Computed values

At the r²SCAN+U level, Pb<sub>2</sub>ZnNi<sub>3</sub>O<sub>6</sub> in P4/nmm, No. 129 shows a mass density of 7.84 g/cm3.
At the DFT (r2SCAN) level, CaFe3Ni2 in P6/mmm shows a bulk modulus of 110 GPa.
At the DFT (r2SCAN) level, Ni<sub>7</sub>PdSi<sub>8</sub> in P-1, No. 2 shows a V/N of 12.3 Å^3/atom.
At the hybrid DFT (HSE06) level, NaSi4As5 in P21/m shows a calculated band gap of 1.08 eV.
At the DFT (r2SCAN) level, V<sub>O</sub><sup>0</sup> in PbCdRu<sub>2</sub>O<sub>7</sub> in Imma, No. 74 shows a change in net spin moment caused by a single vacancy of 0.00 μB.
At the DFT (r2SCAN) level, Ta<sub>3</sub>Ru<sub>8</sub>Al<sub>3</sub>Sn<sub>2</sub> in Pm-3m, No. 221 shows an E<sub>f</sub> of -0.63 eV atom⁻¹.
According to DFT (r2SCAN), CaRhAs in Pnma, No. 62 has a V/N of 18.7 Å^3/atom.
According to DFT (r2SCAN), ThCuPO in P4/nmm, No. 129 has a mass density of 9.04 g/cm3, an energy above the lowest-energy combination of other phases of -47 meV/atom, an E<sub>coh</sub> of 6.20 eV atom⁻¹ and an electronic DOS g(E<sub>F</sub>) of 0.03 per eV per atom.
According to r²SCANh, Bi<sub>8</sub>AuSc<sub>7</sub>(BO<sub>3</sub>)<sub>16</sub> in P-1, No. 2 has a V/N of 11.4 Å^3/atom.
According to HSEsol, Ta3VSb12O32 in P1 has an E<sub>f</sub> of -1.83 eV atom⁻¹.
According to DFT (r2SCAN), spinel Ni<sub>2</sub>CoS<sub>4</sub> has a max. atomic moment of 1.89 μB, a magnetisation μ<sub>0M</sub> of 0.08 T and an absolute value of the spin polarization at E<sub>F</sub> of 52 %.
At the HISS level, Na<sub>3</sub>Cd<sub>2</sub>SbO<sub>6</sub> in C2/c, No. 15 shows a band gap calculated with HISS of 4.10 eV and a calculated smallest vertical gap relative to the band gap E<sub>g</sub>, both from HISS of 0.06 eV.
At the r²SCAN+rVV10 level, a (100)-oriented Tl<sub>2</sub>HfO<sub>3</sub> surface in Pnma, No. 62 shows an E<sub>surf</sub> of 0.50 J m-2.
At the DFT (r2SCAN) level, a (001)-oriented HfIn surface in Cmcm, No. 63 shows an E<sub>surf</sub> of 1.32 J m-2.
According to HSEsol, Sr<sub>7</sub>Sc<sub>16</sub>TeSe<sub>32</sub> in C2/m, No. 12 has a calculated band gap of 1.24 eV.
According to r²SCAN+rVV10, the (1-10) surface of Cs6Pb5InBr18 in P-1 (remark: perhaps lowered by a distortion) has an E<sub>surf</sub> of 0.29 J m-2.
At the DFT (r2SCAN) level, the (10-10) surface of Cu2AlO2 in P-3m1 shows an electron work function of 5.51 eV.
At the DFT (r2SCAN) level, AlSi<sub>10</sub>C<sub>12</sub>P in P3, No. 143 shows an E<sub>f</sub> of -0.27 eV atom⁻¹.
According to DFT (r2SCAN), α-antimony trioxide has an electronic part of the relative permittivity at the r²SCAN level of 4.44.
According to DFT (r2SCAN), Li<sub>3</sub>Y<sub>7</sub>Ge<sub>2</sub>S<sub>8</sub> in P1, No. 1 has a Debye-averaged speed of sound of 3.52 km s⁻¹, a maximum sound velocity over all directions of 5.61 km s⁻¹, a lowest elastic wave velocity along any direction of 2.98 km s⁻¹, an acoustic impedance Z (polycrystal) of 20.9 MRayl and a Cahill's glass limit of the phonon thermal conductivity at 300 K of 0.75 W/(m K).
At the r²SCAN+U level, MgMnHfO4 in P4122 shows an E<sub>f</sub> of -3.09 eV atom⁻¹.
According to DFT (r2SCAN), Sc4IrGa12 in Im-3m has a V/N of 16.9 Å^3/atom.
According to DFT (r2SCAN), FeTiN<sub>2</sub> in R-3m, No. 166 has a mass density of 5.76 g/cm3, an energy above the lowest-energy combination of other phases of 61 meV/atom, an E<sub>coh</sub> of 5.73 eV atom⁻¹ and an electronic DOS g(E<sub>F</sub>) of 0.28 per eV per atom.
According to DFT (r2SCAN), CaHf<sub>2</sub>TiRu<sub>4</sub> in R-3m, No. 166 has a V/N of 16.6 Å^3/atom.
According to DFT (r2SCAN), Nb<sub>3</sub>Sn<sub>2</sub>C<sub>2</sub> in R-3m, No. 166 has a V/N of 15.6 Å^3/atom.
At the r²SCAN+rVV10 level, Ba<sub>39</sub>TcBi<sub>16</sub>O<sub>16</sub> in I4/mmm, No. 139 shows a bulk modulus of 39 GPa.
At the r²SCAN+rVV10 level, Zn<sub>2</sub>Be<sub>8</sub>PoTe<sub>9</sub> in P1, No. 1 shows a mass density of 5.46 g/cm3, an energy above the lowest-energy combination of other phases of 17 meV/atom and an E<sub>coh</sub> of 3.40 eV atom⁻¹.
According to DFT (r2SCAN), Gd<sub>13</sub>Sc<sub>3</sub>O<sub>24</sub> in R-3, No. 148 has a calculated band gap of 4.05 eV.
At the r²SCAN+D4 level, GaSCl in P3m1, No. 156 shows a shear modulus of 15.3 GPa and a Young's modulus of 38.8 GPa.
At the hybrid DFT (HSE06) level, Li<sub>2</sub>MgSnSe<sub>4</sub> in I-4, No. 82 shows a calculated direct band gap of 2.81 eV and a bandgap calculated with spin–orbit coupling (SOC) of 2.69 eV. Experimentally, Li2MgSnSe4 (orthorhombic diamond-like, Pmn21) has a band gap of 2.62 eV (powder, 300 K, UV-vis-NIR diffuse reflectance). Experimentally, Li2MgSnSe4 (orthorhombic) has a band gap of 2.62 eV.
At the DD-RSH-CAM with spin-orbit coupling level, Na2HgGeO4 in C2/c shows a calculated DD-RSH-CAM minimum direct gap minus fundamental gap of 0.08 eV.
At the DFT (r2SCAN) level, Pr5In2As4 in I4/mmm shows a V/N of 28.2 Å^3/atom.